DFT results

hexagonal Gd2O3 in P-3m1, -2% uniaxial strain along [11-20] by GGA-PBEsol → net moment 2.80 μB/atom
CoAuIn2 in Cmmm, No. 65, +2% biaxial strain parallel to (100) by GGA-PBE (remark: doubtful) → largest spin moment on one atom 1.385 μB
Zn5SSe3Te in Imm2, No. 44 by r²SCAN → lattice constant a 4.041 Å, lattice constant b 4.041 Å, lattice constant c 28.38 Å, density 5.186 g/cm³, mean distance to the nearest neighbour 2.449 Å
Ta2SiGe in Pmmm, No. 47 by LAK → energy of formation -0.05 eV/atom
Nb3Mo3PtAl in Pmm2, -1.5% biaxial strain in the (100) plane by PET-MAD-S 1.6 (machine-learned potential) → volume 16.0 Å³/atom
antifluorite dilithium oxide, -2% biaxial strain parallel to (111) by PET-MAD-S 1.6 (machine-learned potential) → volume 7.7 Å³/atom; vs lab value: unstrained Li2O (Fm-3m): volume 8.26 Å³/atom (diffraction)
CoNiSi4 in R-3m, No. 166, uniaxial strain ε = +1.5% along [0001] by rev-vdW-DF2 → density of states within about 0.2 eV of the Fermi level 0.195 states/eV per atom, energy relative to the unstrained cell 1.986 meV/atom, uniaxial stress, positive in tension 3.271 GPa
Sc5AlN6 in P2/m by optB88-vdW → calculated smallest direct gap 0.177 eV
SnSiO4 in C2, No. 5, at p = 3 GPa by HSE → calculated smallest direct gap 4.874 eV
AuSn8Sb in C222, +0.75% biaxial strain in the (001) plane by r²SCAN → lattice constant a 6.560 Å, lattice constant b 12.68 Å, lattice constant c 6.680 Å, density 7.581 g/cm³, mean distance to the nearest neighbour 2.938 Å, shortest distance from Au to its first shell of neighbours 2.877 Å
Ge15Si in P3m1, No. 156, -2.4% biaxial strain parallel to (0001) by GGA-PBE → strain normal to the (0001) plane 0.866 %
Ga3AlO6 in Cm, No. 8, uniaxial strain ε = -2% along [001] by GFN1-xTB (tight binding) → volume 10.9 Å³/atom
Ti3MoSe8 in P-6m2 by rVV10 (remark: doubtful) → density of states within about 0.4 eV of the Fermi level 0.357 states/eV per atom
isoferroplatinum (FePt3) by r²SCAN (remark: not the ground state) → volume 14.7 Å³/atom; vs lab value: volume 14.42 Å³/atom (diffraction)
ScInN2 in R-3m, at 6 GPa by GGA-PBEsol → lattice constant a 3.219 Å, lattice constant c 15.39 Å, density 6.775 g/cm³, mean distance to the nearest neighbour 2.239 Å, shortest distance from N to its first shell of neighbours 2.220 Å, longest distance from N to its first shell of neighbours 2.297 Å
Na6SbBi in P-6m2, No. 187 by HSE → calculated smallest direct gap 0.484 eV